At the HSE06 level, tetragonal TiCu4S4 (space group I-42m) shows a calculated band gap E_g of 2.47 eV. At the r²SCAN level, triclinic OsTi3Zr12Pb16O48 (space group P1) shows a calculated band gap E_g of 0.64 eV. At the r²SCAN+rVV10 level, trigonal Bi3Pd2Te (space group P-3m1) shows a D_calc of 10.29 g/cm3, an E_hull (compound itself excluded from the hull) of 60 meV per atom, an E_coh of 3.40 eV atom⁻¹ and a density of states at the Fermi level of 0.41 per eV per atom. According to r²SCAN (on a learned potential's structures, which DFT didn't relax again where its forces were small, with any size correction from that potential's own relaxations), orthorhombic bismuth orthotantalate (space group Pnna) has a lowest energy barrier for long-range migration of interstitial Cu of 0.675 eV. At the r²SCAN+rVV10 level, the (110) surface plane of monoclinic Cs2Sb3Te6 (space group C2/m) shows a surface energy σ of 0.25 J m⁻². According to PBEsol, a neutral vacancy on the Ga sublattice (V(Ga)) in tetragonal Ga2Pt4Ca (space group P42/mnm) has a vacancy-induced change in total magnetic moment of 0.00 μ_B. At the r²SCAN level, the (100) surface plane of spinel disodium molybdate shows a valence band maximum below the vacuum level of 6.70 eV. According to r²SCAN, tetragonal ordered Ge0.5Si0.5S2 (space group I-4) has a ΔH_f of -0.57 eV atom⁻¹. According to r²SCAN, the (11-2) surface plane of monoclinic Ga5Fe6 (space group C2/m) has a surface energy σ of 1.68 J m⁻². At the py-sc-fermi, on r²SCAN's energies with HSE06's band edges level, MgHgSe2 (space group I-42d) (put: acceptor, on: anion, density: 19, kelvin: 700, level: hse06-edges) shows a log₁₀(p/cm⁻³) at 700 K of 13.0 and a Fermi level relative to the VBM at 700 K of 1.01 eV. According to r²SCAN, the (010) surface plane of orthorhombic CdY3N (space group Imma) has a surface energy σ of 1.22 J m⁻². At the r²SCAN level, orthorhombic WTaKO6 (space group Ima2) shows a cell volume per atom of 15.7 Å^3/atom. At the r²SCAN level, ScIn (space group I41/amd) shows a ΔH_f of -0.44 eV atom⁻¹. At the r²SCAN level, the (30-32) surface plane of hexagonal InPdY (space group P-62m) shows a WF of 3.67 eV. According to HSE06, tetragonal TaInSr2O6 (space group I4/m) has a calculated direct band gap of 5.92 eV and a calculated E_gap with SO coupling of 5.89 eV. In the lab, TaInSr2O6 (P21/c) shows a band gap of 3.84 eV (powder, diffuse reflectance). According to r²SCAN, trigonal NbTaN (space group P3m1) has a magnetic moment per atom of 0.00 Bohr magnetons per atom. At the the study of a defect (r²SCAN, against HSE06's band edges, with one trapped carrier's self-interaction removed) level, K on Ba's site in Ba5Si8O21 (space group C2/c) shows a formation energy of the defect with the Fermi level at mid-gap, under growth conditions that favour it of -0.28 eV. At the r²SCAN+U level, the (10-12) surface plane of 4H-barium manganese trioxide shows a surface energy σ of 1.16 J m⁻². At the r²SCAN level, the (01-18) surface plane of rhombohedral SnCa3Te4 (space group R-3m) shows a surface energy σ of 0.30 J m⁻². At the r²SCAN level, cubic SnNiScLi (space group F-43m) shows a ΔH_f of -0.63 eV atom⁻¹. According to r²SCAN, TiNb4In (space group Cmmm) has an elongation of the equilibrium crystal habit of 1.04, a flatness of the Wulff construction of 1.13, a relative area of the most exposed facet family in the Wulff construction of 35 %, a Wulff-shape surface energy Σγ_hkl A_hkl/ΣA_hkl of 2.05 J m⁻², a nanoparticle formation energy (size 5 nm) of 0.199 eV atom⁻¹ and an ECS sphericity of 0.95. At the r²SCAN+rVV10 level, rock-salt BaSe (space group Fm-3m) shows a ΔH_f of -2.40 eV atom⁻¹. Measurements on it find a formation enthalpy of -89 kcal/mol (298.15 K). At the r²SCAN level, rhombohedral GaRu4Mn2Ge (space group R-3m) shows a magnetic moment per atom of 0.00 Bohr magnetons per atom. According to r²SCAN, monoclinic Bi4Rh7S4 (space group C2/m) has a cell volume per atom of 19.2 Å^3/atom.